First-principles data

[PBEsol] Ti2PtCuAl4 (Amm2, No. 38): θ_D from the mean sound velocity = 391.3 K
[PET-MAD-S 1.6 (machine-learned potential)] LaInAl3 (I4mm, No. 107): polycrystalline shear modulus in the Voigt-Reuss-Hill approximation = 28.88 GPa, polycrystalline Young's modulus (Hill) = 76.69 GPa, elastic tensor component C11 = 117.0 GPa, elastic tensor component C12 = 50.19 GPa, elastic tensor component C13 = 52.79 GPa, elastic tensor component C33 = 122.0 GPa
[HSE06] CdO (P63/mmc, No. 194): calculated min. direct gap = 1.365 eV; vs experiment: CdO (Fm-3m): smallest direct gap 2.22 eV (polycrystal, optical, degenerate n-type, annealed at 800 C, Burstein-shifted, photocurrent spectroscopy)
[r2SCAN] Hf3C2 (P-3m1): atomic volume = 14.9 Å^3/atom
[LDA] TiAs (P63/mmc, No. 194), uniaxial [11-20] strain of +4.5%: atomic volume = 16.7 Å^3/atom
[r2SCAN+SOC] SrMgAuGe2 (I-4m2, No. 119): atomic volume = 21.6 Å^3/atom
[HSE06] cubic Ba2BiTaO6 (Fm-3m): calculated min. direct gap = 3.663 eV; vs experiment: Ba2BiTaO6 (R-3): band gap 3.2 eV (film, 40 nm, optical absorption)
[WC] CsCd4P3 (P4/mmm): calculated band gap = 0.41 eV
[HSE06] AlScN2 (C2/m), +3% biaxial strain in the (100) plane, other dimensions held: calculated min. direct gap = 2.493 eV
[rSCAN] NbSb (P213): calculated band gap = 0.00 eV
[rVV10] HfSnPt2Se8 (P2/m), -2.4% uniaxial strain along [100] (remark: without LO-TO splitting): highest optical phonon frequency at Γ = 227 cm-1
[PBEsol+SOC] Au2MgZn (P4/mmm, No. 123), in the Au2AgZn lattice: average DOS within approximately ±0.2 eV of the Fermi level = 0.265 states/eV per atom
[PET-OMat-S+D3(BJ) (machine-learned potential)] MgLu2O4 (Fd-3m): polycrystalline shear modulus in the Voigt-Reuss-Hill approximation = 61.92 GPa, polycrystalline Young's modulus (Hill) = 160.9 GPa, elastic tensor component C11 = 197.7 GPa, elastic tensor component C12 = 101.2 GPa, elastic tensor component C44 = 73.14 GPa, Poisson's ratio (Hill) = 0.299
[PBEsol] Zn4HfSn3O12 (P-1, No. 2): ΔE_f = -1.82 eV atom⁻¹
[SevenNet-l3i5 (machine-learned potential)] V2ZnPd5 (I4/mmm) (remark: without LO-TO splitting): highest optical phonon frequency at Γ = 249 cm-1
[HSE06] Ta8Si3C (P-3m1, No. 164): average DOS within approximately ±0.4 eV of the Fermi level = 0.359 states/eV per atom, highest Γ-point phonon frequency of the simulation cell = 531.6 cm-1, mixing energy relative to Ta2C and Ta2Si in the P-3m1 structure = 150.4 meV per atom
[HSEsol] C54 RuAl2, (100) in-plane biaxial strain of -1%: calculated band gap = 0.67 eV; vs experiment: unstrained RuAl2 (Fddd): band gap 0.3 eV (polycrystal, 95% dense, Arrhenius fit of resistivity above 500 K)
[HSE06] Pb2SeTe (Pmm2, No. 25), uniaxial [010] strain of +2.4%: longest center-to-vertex distance in the Pb coordination polyhedron = 3.453 Å, ⟨ε_⊥⟩ = -0.216 %
[PET-OMAD-S (machine-learned potential)] Sc2AlGa (P4/mmm, No. 123): minimum optical phonon frequency ω_min at the Γ point (imaginary modes negative) = 60.86 cm-1
[r2SCAN+D3(BJ)] P2Se3 (P-3m1, No. 164): density = 4.737 g/cm^3, nearest-neighbor distance averaged over all atoms = 2.546 Å, unit-cell edge length a = 3.612 Å, lattice constant c = 9.275 Å, average distance from the P site to its 6 nearest neighbors = 2.591 Å
[PBEsol] In2Ga2AlP5 (Imm2, No. 44) (remark: doubtful): low-frequency dielectric constant = 12.9
[HSE06] InGa2BN4 (R3m, No. 160): minimum optical phonon frequency ω_min at the Γ point (imaginary modes negative) = 67.55 cm-1
[r2SCAN] Al5P3As2 (Cm, No. 8), under an applied pressure of 2 GPa (remark: without LO-TO splitting): highest optical phonon frequency at Γ = 449 cm-1
[HSE06] MoZn3 (Pm-3m, No. 221): calculated band gap = 0.00 eV
[PBEsol] VPdGa (P-62m, No. 189): average DOS within approximately ±0.2 eV of the Fermi level = 1.005 states/eV per atom, near-E_F spin polarization = 6.65 %, polycrystalline shear modulus in the Voigt-Reuss-Hill approximation = 59.01 GPa, polycrystalline Young's modulus (Hill) = 159.6 GPa, elastic tensor component C11 = 275.6 GPa, elastic tensor component C12 = 172.0 GPa
[DD-r2SCANH] Sr2Si3GeO10 (P-1, No. 2): calculated band gap = 7.61 eV
[OFR2] NiAu3In8 (Pm-3m): average DOS within approximately ±0.4 eV of the Fermi level = 0.361 states/eV per atom
[r2SCAN] CsK3Au2As2 (Pm, No. 6) (remark: doubtful): low-frequency dielectric constant = 12.2
[r2SCAN] Au2CrO2 (P-3m1, No. 164), (0001) in-plane biaxial strain of +1%, no out-of-plane cell relaxation: near-E_F spin polarization = 85.27 %, largest on-site spin moment = 2.434 μB, E_strain = 2.955 meV per atom, mean in-plane stress (negative in compression) = 3.529 GPa
[r2SCAN+rVV10] Ti3S2Se4 (P-3m1, No. 164) (remark: without LO-TO splitting): highest optical phonon frequency at Γ = 372 cm-1
[r2SCAN] NiPtTe10 (C2/m, No. 12): density = 7.172 g/cm^3, nearest-neighbor distance averaged over all atoms = 2.714 Å, unit-cell edge length a = 10.39 Å, cell length b = 8.149 Å, lattice constant c = 9.834 Å, conventional unit cell angle β = 121.8 deg
[PET-OMAD-S (machine-learned potential)] CaHgO2 (P63/mmc, No. 194) (remark: without LO-TO splitting): highest optical phonon frequency at Γ = 743 cm-1